First-principles data

* PbMn2Cl6 (P-31m), +2% uniaxial strain along [0001]: LDA largest on-site spin moment 4.254 μ_B, magneto-crystalline anisotropy energy per atom (positive values indicate an easy axis) -0.052 meV atom⁻¹, magnetocrystalline anisotropy constant K (K > 0 for an easy axis) -0.338 MJ/m³, M_orb for the most magnetic atomic species 0.009 μ_B
* orthorhombic trifluoroiodomethane (CIF₃) (Cmc2₁, orthorhombic), biaxially strained by -0.75% in the (010) plane: PBEsol+D3 E_strain 0.121 meV atom⁻¹, average in-plane stress (tensile positive) -0.150 GPa
* tetragonal plutonium monoantimonide (PuSb) (P4/mmm, tetragonal): GGA-PBEsol density of states within about 0.2 eV of the Fermi energy 2.380 states/eV per atom, Fermi velocity averaged over the Fermi surface 1.340 10⁵ m/s, spin polarization near the Fermi level 81.81 %, largest on-site spin moment 5.268 μ_B, relative total energy (Pm3̄m phase taken as zero) -48.96 meV atom⁻¹; vs expt.: PuSb (Fm-3m): ordered moment = 0.63 μB (for Pu)
* Pt5Ni2 (I4/mmm), +1.5% uniaxial strain along [110]: MACE-MPA-0 (machine-learned potential) atomic volume 14.5 Å^3/atom
* monoclinic NbYPb₂O₆ (C2/m, monoclinic), in the unit cell of Pb₂LaNbO₆: r²SCAN absorption edge at α = 10 μm⁻¹ 3.707 eV, optical reflectance for 589 nm light 19.10 %, n(589 nm) 2.553, imaginary refractive index (589 nm) 0.000, n(193 nm) 1.996, imaginary refractive index (193 nm) 1.505
* tetragonal CuK₅O₂Te (P4/mmm, tetragonal): GGA-PBEsol (remark: doubtful) harmonic average of the effective mass of holes over crystal directions 2.699 m_e
* trigonal zinc diarsenide (ZnAs₂) (P3̄m1, trigonal): PBEsol+D3(BJ) density of states within about 0.2 eV of the Fermi energy 0.350 states/eV per atom, Fermi velocity averaged over the Fermi surface 9.214 10⁵ m/s
* rhombohedral silver metavanadate (AgVO₃) (R3̄, rhombohedral): HSE calculated bandgap energy 2.61 eV
* tetragonal SnK₂Cl₄I₂ (I4/mmm, tetragonal): MACE-MPA-0 (machine-learned potential) atomic volume 35.3 Å^3/atom
* tetragonal HgCd₂MgS₄ (I4̄2m, tetragonal): GGA-PBEsol elastic constant C13 54.12 GPa, elastic constant C33 73.77 GPa, elastic constant C44 25.47 GPa, median energy of optical excitations 5.403 eV, Voigt-Reuss-Hill Poisson ratio ν_VRH 0.371, longitudinal sound velocity vl (polycrystalline) 4.103 km s⁻¹
* Rb2AgRhCl6 (Fm-3m): optB86b-vdW calculated direct band gap 0.566 eV
* triclinic C₃₀H₂₀OS (P1̄, triclinic): rVV10 electron band mass 2.37 m_e
* tetragonal NbTaSe (I4mm, tetragonal): LDA (remark: doubtful: it includes the strain energy of another functional's geometry) heat of formation -0.54 eV atom⁻¹
* rhombohedral bismuth ferrite: GGA-PBEsol electron band mass 3.88 m_e
* Ta6NiPt (Pm-3): HISS+SOC density of states within about 0.2 eV of the Fermi energy 0.715 states/eV per atom
* monoclinic C₁₄H₈S₆ (P2₁/c, monoclinic), at a pressure of 4 GPa: r2SCAN+D3(BJ) min. optical phonon freq. at Γ (imag. as negative) 23.32 1/cm
* tetragonal NiMn₄Ta₅ (P4/mmm, tetragonal), at a pressure of 16 GPa: GGA-PBEsol optical reflectance for 589 nm light 60.13 %, n(193 nm) 1.465
* orthorhombic Ni₃Cr₃Ca₂SrP₆ (F222, orthorhombic), at a pressure of 9 GPa: r²SCAN distance from strontium to the furthest atom in its first coordination sphere 3.176 Å, relative volume change -11.09 %
* V7Ru (I4/mmm), -4.5% uniaxial strain along [001]: PET-OMat-S (machine-learned potential) atomic volume 13.2 Å^3/atom
* rhombohedral Sn₂Hf₂C₃O (R3̄m, rhombohedral), at a pressure of 15 GPa: GGA-PBEsol atomic volume 12.1 Å^3/atom
* Ruddlesden-Popper Ba2ZrO4 (I4/mmm), +3% uniaxial strain along [001]: PET-MAD-S 1.6 (machine-learned potential) atomic volume 17.2 Å^3/atom; vs expt.: unstrained Ba2ZrO4 (I4/mmm): volume = 17.16 Å³/atom (diffraction)
* orthorhombic ZrPt₆Pd₂ (Imm2, orthorhombic): r²SCAN heat of formation -0.54 eV atom⁻¹
* KNaCu2S2 (Pmma), Cm order with 57% unlike pairs: PET-OMat-S (machine-learned potential) G_Hill 23.93 GPa, polycrystalline Young's modulus (Hill) 61.17 GPa, highest Gamma-point phonon wavenumber of the calculated cell 323.0 1/cm, ΔE relative to the Imm2 configuration -0.253 meV atom⁻¹, Voigt-Reuss-Hill Poisson ratio ν_VRH 0.278, longitudinal sound velocity vl (polycrystalline) 4.746 km s⁻¹
* orthorhombic Cu₃NiO₆ (Cmmm, orthorhombic): AM05 density of states within about 0.2 eV of the Fermi energy 0.790 states/eV per atom, spin polarization near the Fermi level 2.24 %, largest on-site spin moment 0.571 μ_B
* tetragonal SnCd₂GeAs₄ (I4̄2m, tetragonal), sheared by +4.5% between the [110] and [001] axes: MVS calculated bandgap energy 0.30 eV
* orthorhombic CoScGeC (Pmc2₁, orthorhombic): BEEF-vdW density of states within about 0.4 eV of the Fermi energy 0.581 states/eV per atom
* hexagonal Al₂TaC₂ (P6₃/mmc, hexagonal): PET-OMat-S (machine-learned potential) K0 159 GPa
* trigonal GeSeTe (P3m1, trigonal): rev-vdW-DF2 atomic volume 24.6 Å^3/atom
* cubic lithium phosphate (Li₃PO₄) (P4̄3m, cubic): r²SCAN heat of formation -2.60 eV atom⁻¹; vs expt.: Li3PO4 (phase not stated): formation enthalpy = -2095.8 kJ/mol (298.15 K)
* Ta7NbAu4 (I4mm): HSE heat of formation -0.15 eV atom⁻¹
* monoclinic SnRh₁₀Ge₅ (Pm, monoclinic), biaxially strained by +1.5% in the (001) plane: r²SCAN density of states within about 0.4 eV of the Fermi energy 0.524 states/eV per atom, E_strain 4.937 meV atom⁻¹, average in-plane stress (tensile positive) 3.555 GPa
* Hf3Fe (Cmcm): GGA-PBEsol atomic volume 18.7 Å^3/atom